Crystal  Symmetry  System  Functional  Remark  Result  expt.
AuCu2In4  #12  (100) surface, 3.6-Å-thick slab  PBEsol  -  WF 4.01 eV  -
InNbO4  #15  -  PBEsol  -  average volume per atom 11.6 Å³/atom  InNbO4 (P2/c): volume = 11.96 Å³/atom (diffraction)
β-Ge3N4  P63/m  Mg substituting for Ge, 1 in 12  r2SCAN  -  lattice parameter a 8.093 Å; c lattice constant 3.096 Å; mean dopant–neighbour distance over the 4 closest atoms 1.968 Å; relative variation of the volume per atom 2.497 %  -
Sr2Mg2ZnCu3Si4  Cm  -  PBEsol  -  average volume per atom 18.2 Å³/atom  -
Ta4SeS11  Pm  -  r2SCAN+D3(BJ)  -  ΔE_f -1.01 eV per atom  -
TiCuAl4  #139  W_Ti center, 1 in every 4 substituted  WC  -  near-Fermi-level density of states (DOS, window half-width ≈ 0.4 eV) 0.605 states/eV per atom  -
CoCu2Al3  #156  (11-20) surface, 8.2-Å-thick slab  LDA  -  magnetic moment 0.09 μ_B/atom  -
MgV2O4  Imma  Sb substituting for Mg, 1 in 4  optB88-vdW  doubtful: it includes the strain energy of another functional's geometry  substitution energy 6.83 eV  -
In3Sn3Se8  #166  v_In (q = 0) center (6-fold site), vs. pure elements, 28 atoms/cell  r2SCAN+D3(BJ)  doubtful: it includes the strain energy of another functional's geometry  E_form 1.78 eV  -
Mg8PdAu2  Immm  (001) surface, 12.5 Å film  HSE06  -  WF 3.85 eV  -
Co2Al3  #139  v_Al (q = 0) center (next to 9 Al and 5 Co), supercell of 25 atoms  PBEsol  -  near-Fermi-level density of states (DOS, window half-width ≈ 0.4 eV) 0.487 states/eV per atom; electron spin polarization in an energy window around E_F 12.78 %; net spin magnetisation per cell 3.308 μB; maximum spin magnetic moment on a single atom 0.462 μB  -
Sr2MgAu4In3  #21  Cd_Au center (site 1 of 3), 1 in every 12 substituted  vdW-DF-C09  -  near-Fermi-level density of states (DOS, window half-width ≈ 0.4 eV) 0.477 states/eV per atom  -
In6P2As3Sb  #1  Sb_As (q = 0) center (site 1 of 3), vs. pure elements, 24 atoms/cell  LDA  doubtful: it includes the strain energy of another functional's geometry  E_form 0.28 eV  -
CuSO3  #12  v_O (q = 0) center (3-fold site), supercell of 30 atoms  SCAN+rVV10  -  computed maximum bandgap in the neighbourhood of the Fermi energy 1.981 eV; computed energy gap between occupied and unoccupied states 0.198 eV  -
NiSi  Pmmn  Co substituting for Si, 25% Co  HISS  -  near-Fermi-level density of states (DOS, window half-width ≈ 0.4 eV) 0.339 states/eV per atom  -
Fe11Co  #187  Al_Fe center (site 6 of 6), x_Al = 2.27%  r2SCAN  -  lattice parameter a 2.537 Å; c lattice constant 26.11 Å; relative variation of the volume per atom 22.85 %  -